- CoCu4 in C2/m: EAM (force field) softest optical mode frequency at q = 0 (negative if unstable) 125.6 cm-1
- (110)-oriented TiMoN surface in I4₁md, No. 109, thickness t = 7.4 Å: PBEsol average nearest-neighbor distance 1.973 Å, film thickness measured between the outermost atomic centers 5.976 Å, min. internuclear distance 1.847 Å
- (10-10)-oriented wurtzite cadmium(II) telluride surface, thickness t = 7.9 Å: RPBE+D3 (remark: doubtful: it includes the strain energy of another functional's geometry) E_surf 0.24 J m⁻²
- HfTi3Si4 in Pm, Sc substituting for Hf, 1 in 4: PET-OMat-S (machine-learned potential) substitution energy E_sub 0.08 eV
- Sc₂CS in P3m1, No. 156: HSE06 theoretical Eg (direct) 2.138 eV
- CuZnSe₂ in R3m, No. 160: SevenNet-0 (machine-learned potential) bulk modulus B0 60 GPa
- α-GeSe in Pnma, sheet, 2 layers: HSE06@PBE electron affinity χ 3.31 eV [measured: GeSe (Pnma): electron affinity = 4.27 eV (ionisation energy less the band gap)]
- (11-20)-oriented LiVO₂ surface in R-3m, No. 166, thickness t = 6.9 Å: r²SCAN average DOS within approximately ±0.2 eV of the Fermi level 0.525 states/eV per atom
- (010)-oriented Ir₅CoAl₆ surface in Cmmm, No. 65, thickness t = 12.7 Å: PBE E_surf 1.79 J m⁻²
- Hf₁₁AlN₁₆ in P-4m2, No. 115: PBEsol max. atomic spin moment ms 0.061 Bohr magnetons
- (0001)-oriented Mg₂Pt₃O₈ surface in R-3m, No. 166, thickness t = 4.8 Å: HSE06@PBE valence band maximum below the vacuum level 5.72 eV
- ZrTi₂N₃ in I4/mmm, No. 139, molybdenum-for-titanium substitution (Mo_Ti), site fraction 1/10: PBE average DOS within approximately ±0.4 eV of the Fermi level 0.408 states/eV per atom
- ordered W₀.₅Mo₀.₅Ge in P-3m1, No. 164: MACE-MPA-0 (machine-learned potential) average volume per atom 15.7 Å^3/atom
- GeS2, In substituting for Ge in a sheet, 25% In: PBEsol distance between the outermost atomic planes 3.208 Å, mean dopant-site bond length (CN = 4) 2.438 Å, change in the in-plane area per atom 1.895 %
- ordered LiGa₀.₅Al₀.₅O₂ in C2/m, No. 12, cadmium-for-gallium substitution (Cd_Ga), site fraction 1/4: PBE (remark: doubtful: it includes the strain energy of another functional's geometry) substitution energy E_sub 4.65 eV
- rutile (titanium(IV) oxide), (001) slab, thickness t = 7.4 Å: PBE theoretical band-gap energy 1.59 eV [measured: bulk TiO2 (rutile, P42/mnm): band gap = 3.1 eV (nominal reported gap)]
- ordered In₀.₂₅Ga₀.₂₅Al₀.₅Sb in P3m1, No. 156, neutral indium on the gallium site (In_Ga), simulation box of 32 atoms: LAK theoretical widest band gap in the vicinity of the Fermi level 0.658 eV, theoretical occupied-unoccupied gap 0.658 eV
- WC-type NbN in P-6m2: AM05 average DOS within approximately ±0.2 eV of the Fermi level 0.118 states/eV per atom
- (11-20)-oriented Sr₂CaF₆ surface in P-3m1, No. 164, thickness t = 7.9 Å: PBE+D3 E_surf 0.79 J m⁻²
- zinc silicon nitride in R-3m, No. 166: rev-vdW-DF2 theoretical band-gap energy 2.12 eV
- TaWTe₂S₂, two-dimensional structure: r²SCAN average DOS within approximately ±0.4 eV of the Fermi level 0.496 states/eV per atom, mixing energy relative to isostructural TaWS₄ and TaWTe₄ sheets 1.955 meV per atom
- titanium nickel stannide in I-4m2, No. 119, with +0.75% equibiaxial strain applied parallel to (001): vdW-DF2 theoretical widest band gap in the vicinity of the Fermi level 0.464 eV, theoretical occupied-unoccupied gap 0.464 eV
- (100)-oriented rutile-type silicon(IV) oxide surface, thickness t = 10.6 Å: PBE0@PBE electron affinity χ 3.10 eV [measured: SiO2 (phase not stated): electron affinity = 0.9 eV]
- (11-20)-oriented potassium bismuth disulfide surface in R-3m, No. 166, thickness t = 10.2 Å: r2SCAN+rVV10 valence band maximum below the vacuum level 4.51 eV
- ordered W₀.₅Mo₀.₅Al₅ in P312, No. 149, neutral aluminum vacancy (V_Al) (site 2 of 5), simulation box of 36 atoms: WC average DOS within approximately ±0.4 eV of the Fermi level 0.281 states/eV per atom
- CdInAlO4 in R3m, Sn substituting for Al, 1 in 4: PBEsol cell parameter a 3.366 Å, lattice constant c 27.32 Å, mean dopant-site bond length (CN = 5) 2.040 Å, change in cell volume per atom 3.986 %
- ordered NbMo₀.₅W₀.₅Se₄, two-dimensional structure: HSE06 valence band maximum below the vacuum level 5.78 eV
- (110)-oriented AlFe surface in Pm-3m, No. 221, thickness t = 10.1 Å: PBE average DOS within approximately ±0.2 eV of the Fermi level 0.992 states/eV per atom, spin polarization near EF -56.03 %, max. atomic spin moment ms 1.925 Bohr magnetons
- (11-20)-oriented ordered Mg₀.₅Zn₀.₅Te surface in P3m1, No. 156, thickness t = 6.7 Å: PW91 valence band maximum below the vacuum level 5.65 eV
- HfSiO4 in P21: PBEsol cell parameter a 7.924 Å, unit cell dimension b 7.953 Å, lattice constant c 7.926 Å, angle β between the conventional lattice vectors a and c 90.42 deg
- ordered Sn₀.₂₅Ge₀.₁₂₅Si₀.₆₂₅ in Cm, No. 8, neutral silicon self-interstitial (Siᵢ), simulation box of 32 atoms: PBE maximum host-atom displacement Δr_max 1.923 Å
- Ga3AlN4 in P3m1: WC theoretical band-gap energy 2.18 eV [measured: Ga3AlN4 (alloy, P63mc): band gap = 3.95 eV (film, 106 nm, 300 K, spectroscopic ellipsometry)]